Crystal; Space group; Case; Functional; Result; measured
CdHg2Se2Te; Cmc21; (100) surface, 13.2 Å film; HSE06; theoretical Eg (direct) 1.411 eV; -
CdZn2S3; Imm2; (100) surface, 9.7 Å film; vdW-DF3-opt2; theoretical Eg (direct) 1.841 eV; -
CoPS; #31; -; mBEEF; theoretical Eg (direct) 1.381 eV; -
RbTlI2; #160; (11-20)-oriented surface, film thickness 14.7 Å; r²SCAN; theoretical Eg (direct) 3.334 eV; -
Ge4Si; #141; -; PBEsol; theoretical Eg (direct) 0.322 eV; Si0.2Ge0.8 (hexagonal (lonsdaleite, 2H) random alloy, P63/mmc): band gap = 0.57 eV (nanostructure, 4 K, photoluminescence)
IrPTe; P213; (001) surface, 9.0 Å film; LDA; theoretical Eg (direct) 0.308 eV; -
RbIF; -; (101)-oriented slab, thickness: approx. 8 Å, indexing: ordered cell, substitution: K for outermost Rb; HSE06; theoretical Eg (direct) 2.602 eV; -
MgCd2SSe2; Imm2; (010) surface, 12.6 Å film; HSE06; theoretical Eg (direct) 2.587 eV; -
La3NPBi; #11; (110)-oriented surface, film thickness 7.7 Å; r2SCAN+D3(BJ)-ATM+SOC; theoretical Eg (direct) 0.524 eV; -
InGa3AlP5; Imm2; (100) surface, 5.9 Å film; r²SCAN; theoretical Eg (direct) 0.819 eV; -
Li3Ba2NbN4; #15; (001)-oriented surface, film thickness 4.8 Å; HSE06; theoretical Eg (direct) 2.011 eV; -
Li2O; #136; (001)-oriented surface, film thickness 18.4 Å; HSE06; theoretical Eg (direct) 4.494 eV; -
KNaCd2Sb2; P-3m1; (11-20) surface, 4.8 Å film; r²SCAN; theoretical Eg (direct) 1.206 eV; -
Sr2In2O5; -; (100) film, about 14 Å thick (on the ordered crystal's own axes), with Ba for the outermost Sr; HSE06; theoretical Eg (direct) 3.126 eV; -
HfSnGe2O8; #44; (010)-oriented surface, film thickness 9.9 Å; HISS; theoretical Eg (direct) 4.490 eV; -
Hf4ZrSe8Te2; Cm; sheet, 2 layers; HSE06+D3(BJ); theoretical Eg (direct) 0.451 eV; -
GeSiO4; #14; (001)-oriented surface, film thickness 4.7 Å; HSE06@PBE; theoretical Eg (direct) 6.256 eV; -
weissbergite (TlSbS2); #2; (001)-oriented surface, film thickness 11.2 Å; v2-sregTM; theoretical Eg (direct) 1.755 eV; bulk TlSbS2 (P-1): smallest direct gap = 1.69 eV (300 K, reflectivity)
Mg2CdZnO4; #156; (11-20)-oriented surface, film thickness 6.7 Å; HSE06; theoretical Eg (direct) 3.026 eV; -
Ta2TiSiC4; #156; (11-20)-oriented surface, film thickness 4.9 Å; HISS; theoretical Eg (direct) 0.864 eV; -
HfSSe; #15; two-dimensional (2D) nanosheet, 1-layer; HSE06+D3; "theoretical Eg (direct) 1.630 eV; directional harmonic mean hole mass ⟨1/mh*⟩⁻¹ 0.231 m_0"; -
Cd5Se3Te2; I-4m2; (100) surface, 6.6 Å film; HISS; theoretical Eg (direct) 2.357 eV; CdSe0.6Te0.4 (hexagonal, P63mc): band gap = 1.55 eV (film, optical absorption)
CsScS2; P63/mmc; (11-20) surface, 9.6 Å film; SOGGA; theoretical Eg (direct) 1.669 eV; -
Al2BAs3; #44; (010)-oriented surface, film thickness 5.7 Å; HSE06; theoretical Eg (direct) 1.037 eV; -